{"formula": "PdPtSi", "sg": "P-62m", "xc": "PET-OMat-S (machine-learned potential)", "bulk modulus B0 [GPa]": 189}
{"formula": "ordered W₀.₅Mo₀.₅Te₂", "sg": "No. 187", "case": "+1.5% isotropic strain within the (0001) plane", "xc": "rev-vdW-DF2", "lattice parameter a [angstrom]": 3.603, "c-axis length [angstrom]": 14.00, "density ρ [g cm⁻³]": 8.338, "average nearest-neighbor distance ⟨dNN⟩ [angstrom]": 2.751, "minimum first-shell coordination distance d_min of Mo [angstrom]": 2.749, "maximum distance from Mo to its first-shell neighbors [angstrom]": 2.749}
{"formula": "wurtzite AlSb", "xc": "GW (G₀W₀@PBE)", "calculated smallest direct gap [eV]": 1.698, "measured": "AlSb (zincblende, F-43m): smallest direct gap 2.3 eV (0 K, at zone centre)"}
{"formula": "CdSnHg₂S₄", "sg": "No. 47", "xc": "PET-MAD-S 1.6 (machine-learned potential)", "modulus of rigidity (Hill average) [GPa]": 23.20, "VRH-averaged elastic modulus E [GPa]": 62.48, "νH": 0.346, "polycrystalline longitudinal sound velocity [km s⁻¹]": 3.677, "aggregate shear-wave velocity VS [km s⁻¹]": 1.782, "Debye temperature derived from elastic moduli [K]": 214.1}
{"formula": "SiO2", "sg": "Imma", "case": "+1.6% biaxial strain in the (100) plane, other dimensions held", "xc": "r²SCAN", "remark": "without LO-TO splitting", "ω_max(Γ) [cm-1]": 1206, "measured": "unstrained SiO2 (rutile (stishovite), P42/mnm): highest zone-centre phonon 967 cm⁻¹ (Raman scattering)"}
{"formula": "Fe₂PtPd", "sg": "No. 47", "xc": "RPBE", "net magnetic moment μ [μ_B/atom]": 1.64}
{"formula": "ordered LiTa₀.₅Nb₀.₅O₃", "sg": "No. 38", "xc": "GGA-PBEsol", "lattice parameter a [angstrom]": 5.618, "b-axis length [angstrom]": 6.550, "c-axis length [angstrom]": 7.524, "density ρ [g cm⁻³]": 4.604, "average nearest-neighbor distance ⟨dNN⟩ [angstrom]": 1.890}
{"formula": "tetragonal Tl₂Ba₂CuO₆", "xc": "MACE-MPA-0 (machine-learned potential)", "mean atomic volume [Å³ per atom]": 16.7, "measured": "Tl2Ba2CuO6 (Cmce): volume 15.87 Å³/atom (diffraction)"}
{"formula": "ZrNbTa₂Si₂", "sg": "No. 38", "case": "pressurized to 6 GPa", "xc": "r²SCAN", "mean atomic volume [Å³ per atom]": 16.6}
{"formula": "MgY₄Co", "sg": "No. 216", "xc": "GGA-PBE", "formation enthalpy [eV per atom]": -0.15}
{"formula": "NaAsF₆", "sg": "No. 225", "xc": "PBE0@PBE", "calculated smallest direct gap [eV]": 8.498}
{"formula": "La2CoAlO6", "sg": "P4/mmm", "xc": "GGA-PBEsol", "remark": "doubtful", "highest spin moment of any atom [Bohr magnetons]": 1.097}
{"formula": "Ti2Ni2GeSi3", "sg": "Pm", "case": "+1% uniaxial strain along [100]", "xc": "GGA-PBE", "maximum distance from Ni to its first-shell neighbors [angstrom]": 2.502, "average Poisson strain [%]": -0.377}
{"formula": "HAuO₂", "sg": "No. 31", "case": "pressurized to 10 GPa", "xc": "TPSS", "D(E) averaged from about 0.2 eV below to about 0.2 eV above EF [states/eV per atom]": 0.355}
{"formula": "HgMg3S2Se2", "sg": "P3m1", "xc": "HSE06@PBE", "calculated energy gap [eV]": 2.10}
{"formula": "open-framework Si (Si24)", "sg": "Cmcm", "xc": "GFN1-xTB (tight binding)", "remark": "without LO-TO splitting", "ω_max(Γ) [cm-1]": 478, "measured": "Si (Fd-3m): highest zone-centre phonon 523 cm⁻¹ (298 K, Raman scattering)"}
{"formula": "Pb₃Zr₂O₇", "sg": "No. 139", "xc": "GGA-PBEsol", "hole effective mass mh* harmonically averaged over directions [mₑ]": 0.527}
{"formula": "TiSn₃S₄Se₄", "sg": "No. 12", "case": "ε_[001] = +1.2%, uniaxial", "xc": "r²SCAN", "maximum distance from S to its first-shell neighbors [angstrom]": 2.604, "average Poisson strain [%]": -0.288}
{"formula": "CoAuIn₃", "sg": "No. 156", "xc": "MACE-MPA-0 (machine-learned potential)", "mean atomic volume [Å³ per atom]": 20.1}
{"formula": "Sc₆Y₂CN", "sg": "No. 225", "xc": "r²SCAN", "formation enthalpy [eV per atom]": -0.37}
{"formula": "GaPbTe", "sg": "No. 166", "xc": "rev-vdW-DF2", "mean atomic volume [Å³ per atom]": 32.2}
{"formula": "Ti₅Se₄", "sg": "No. 87", "case": "+1.5% isotropic strain within the (001) plane", "xc": "GGA-PBE", "calculated energy gap [eV]": 0.00}
{"formula": "ordered InTe₀.₂₅Se₀.₂₅S₀.₅", "sg": "No. 42", "xc": "GGA-PBEsol", "formation enthalpy [eV per atom]": -0.36}
{"formula": "AlGe₂TaO₆", "sg": "No. 123", "xc": "HSE06@PBE", "calculated energy gap [eV]": 2.40}
{"formula": "GeSe", "case": "ultrathin sheet, at the lattice parameters of GeS", "xc": "optB88-vdW", "remark": "doubtful: it relaxed to a cell whose proportions differ from the given one's by over 8%", "electron affinity χ [eV]": 3.82}
{"formula": "cubic perovskite LaAlO₃", "case": "ε_[111] = -4.5%, uniaxial", "xc": "GW (G₀W₀@PBE)", "calculated energy gap [eV]": 4.46, "measured": "unstrained LaAlO3 (perovskite): band gap 5.6 eV (d-state bandgap)"}
{"formula": "Ag₂ZnGeS₄", "sg": "No. 82", "case": "+0.75% isotropic strain within the (001) plane", "xc": "HSE06@PBE", "calculated energy gap [eV]": 2.07, "measured": "unstrained Ag2ZnGeS4 (tetragonal, I-42m): band gap 2.5 eV"}
{"formula": "YHfN₂", "sg": "No. 123", "xc": "PET-OMat-S (machine-learned potential)", "bulk modulus B0 [GPa]": 203}
{"formula": "Zr3HfO8", "sg": "Pmm2", "case": "+1% uniaxial strain along [001]", "xc": "PET-MAD-S 1.6 (machine-learned potential)", "ΔE vs. the undeformed cell [meV per atom]": 0.968, "longitudinal stress in uniaxial tension (+) or compression (−) [GPa]": 2.747}
{"formula": "ordered Cd₀.₅Zn₀.₅Se", "sg": "No. 186", "case": "-1.5% isotropic strain within the (0001) plane", "xc": "Stillinger-Weber (force field)", "ΔE vs. the undeformed cell [meV per atom]": 4.652, "mean biaxial stress (tension positive) [GPa]": -1.997}
{"formula": "Cr₂F₅", "sg": "No. 15", "xc": "LDA", "lattice parameter a [angstrom]": 7.572, "b-axis length [angstrom]": 7.224, "c-axis length [angstrom]": 6.978, "density ρ [g cm⁻³]": 4.027, "average nearest-neighbor distance ⟨dNN⟩ [angstrom]": 1.893, "β (conventional cell) [deg]": 120.7, "measured": "a = 7.753, b = 7.523, c = 7.448 Å (2 K, neutron powder diffraction, on the paper's own axes)"}
{"formula": "tetradymite-type Sb₂SeTe₂", "case": "-1.6% isotropic strain within the (0001) plane", "xc": "PET-OMAD-S+D3(BJ) (machine-learned potential)", "lowest zone-center optical phonon frequency (negative if imaginary) [cm-1]": 51.90}